AlPt5P (P4/mmm): theory against experiment

Lattice constant a: calculated: r²SCAN 3.915 Å; GGA-PBEsol 3.901 Å; GGA-PBE 3.944 Å | lab: 3.896 Å (tetragonal); 3.898 Å (tetragonal 1-5-1 layered structure, 300 K, synchrotron powder XRD)
Lattice constant c: calculated: r²SCAN 6.828 Å; GGA-PBEsol 6.793 Å; GGA-PBE 6.87 Å | lab: 6.806 Å (tetragonal 1-5-1 layered structure, 300 K, synchrotron powder XRD); 6.818 Å (tetragonal)